Al8In2As5Sb5 in #1, Sn substituting for In (next to 3 As and 1 Sb), 1/4 substitution by r²SCAN (remark: doubtful: the k-mesh, or the interpolation on it, may be too coarse) → mean dopant-site bond length (CN = 4) 2.677 angstrom
GaIr2W in #123 by PET-OMAD-S (machine-learned potential) → elastic modulus C44 138.3 GPa, isotropic Poisson ratio (VRH) 0.289, longitudinal acoustic velocity (polycrystalline average) 4.872 km s⁻¹, transverse sound velocity v_t of the polycrystalline aggregate 2.653 km s⁻¹, elastic-constant Debye temperature T_D 363.3 K
MgYHgTl in F-43m, (110) surface, 10.2 Å film by PBEsol → surface energy per unit area 0.81 J/m^2
Hf5Te4 in #87, La substituting for Hf (12-fold site), 1/15 substitution by vdW-DF-cx → density of electronic states g(E) within roughly 0.4 eV on either side of the Fermi level 0.630 states/eV per atom
PtTi2, (100)-cut slab, roughly 8 Å in thickness, outermost Pt sites occupied by Rh by r²SCAN → density of electronic states g(E) within roughly 0.2 eV on either side of the Fermi level 1.030 states/eV per atom
Ru3TaGe2 in #123, (110) facet, film thickness 8.5 Å by HSE12 → work function Φ 4.59 eV
BeMgSe2 in #8 by HSE06 (remark: doubtful) → m_e* 0.42 mₑ
Cr2TiHf2N5 in R-3m by r²SCAN → density of electronic states g(E) within roughly 0.4 eV on either side of the Fermi level 0.285 states/eV per atom, degree of spin polarisation around E_F -0.80 %, maximum local spin moment 2.520 μ_B
Ti3NbHfC5 in #107 by HISS → density of electronic states g(E) within roughly 0.4 eV on either side of the Fermi level 0.143 states/eV per atom
Cu2NiPd in #166 by EAM (force field) → average volume per atom 12.6 Å³ per atom
InLa2MgN in #123, Pb substituting for Mg, 1/6 substitution by MS1 (remark: doubtful: it includes the strain energy of another functional's geometry) → substitution energy E_sub 0.34 eV
epsilon-InSe in #187, 2D sheet, 3 layers thick by r²SCAN+D3(BJ) → theoretical direct band gap 1.271 eV; vs lab value: InSe (P-6m2): optical gap = 1.9 eV (film, 2 layers, 300 K, photoluminescence)
Ca2SrBa4 in #166 by OFR2 → density of electronic states g(E) within roughly 0.4 eV on either side of the Fermi level 1.444 states/eV per atom
Pb2SeO4F2 in #15, (110) facet, film thickness 8.7 Å by HSE06 → average nearest-neighbor distance 1.945 angstrom, height difference between the highest and lowest nuclei in the film 6.976 angstrom, minimum interatomic distance 1.626 angstrom
In5Te2SeS2 in C2/m, neutral Se-on-Te antisite, 30-atom cell by r²SCAN → density of electronic states g(E) within roughly 0.4 eV on either side of the Fermi level 0.357 states/eV per atom
Al in #225, substitutional Ta impurity, 3.7% Ta-doped by r²SCAN+SOC → density of electronic states g(E) within roughly 0.4 eV on either side of the Fermi level 0.405 states/eV per atom
ZnMg3O4 in #8, (010) facet, film thickness 4.9 Å by HISS → electron affinity (EA) 2.21 eV
In4NP3 in #25 by HSE06 → theoretical HOMO-LUMO gap 0.200 eV
SrRuP in P4/nmm, neutral Ru interstitial, 24-atom cell by HSEsol → density of electronic states g(E) within roughly 0.4 eV on either side of the Fermi level 0.415 states/eV per atom
AgAu8 in #139, (110) facet, film thickness 18.3 Å by PBEsol → work function Φ 5.17 eV
AgAuTiMg in #216, (110) facet, film thickness 9.1 Å by r²SCAN → work function Φ 4.15 eV
La5Zn2Sn in I4/mcm, neutral La interstitial, 32-atom cell by HSE06 → density of electronic states g(E) within roughly 0.4 eV on either side of the Fermi level 0.740 states/eV per atom
AlCu2Ni in #123, Hg substituting for Al, 1/8 substitution by HSE06 → substitution energy E_sub 1.53 eV
FeMg2O4 in #141 by r²SCAN-L → density of electronic states g(E) within roughly 0.4 eV on either side of the Fermi level 0.398 states/eV per atom, degree of spin polarisation around E_F 100 %, maximum local spin moment 3.220 μ_B
SnGe7 in #115, neutral Sn monovacancy, 32-atom host supercell, Ge-rich regime by rev-vdW-DF2 (remark: doubtful: it includes the strain energy of another functional's geometry) → E_form 1.36 eV
IrZrP in #157, Fe substituting for Ir, 1/9 substitution by r²SCAN → lattice parameter along the a axis 6.405 angstrom, unit-cell parameter c 3.898 angstrom, mean dopant-site bond length (CN = 12) 2.755 angstrom, ΔV_atom/V_atom -0.645 %
La2MgSiO6 in #87, Au substituting for Mg, 1/4 substitution by vdW-DF-cx → total magnetization of the cell 1 μ_B, maximum local spin moment 0.478 μ_B
CrK3H6 in #225, (110) facet, film thickness 8.9 Å by HSE12s → total magnetic moment per atom 0.30 μB/atom
KAu2PSe4 in I222, Ge substituting for P, 1 in 4 by HSE06 → theoretical widest DOS gap near the Fermi level E_F 1.236 eV, theoretical HOMO-LUMO gap 0.000 eV
Cd2MgSTe2 in #156, (11-20) facet, film thickness 11.0 Å by r²SCAN → ionization potential 5.81 eV
AlScGa2O6 in #146 by MACE-MPA-0 (machine-learned potential) → formation energy -2.67 eV/atom
BeCd2HgTe4 in I-42m by PBEsol+D3(BJ) (remark: doubtful: it includes the strain energy of another functional's geometry) → ΔH_mix relative to BeCd3Te4 (I-42m) and BeHg3Te4 (I-42m) 0.110 meV/atom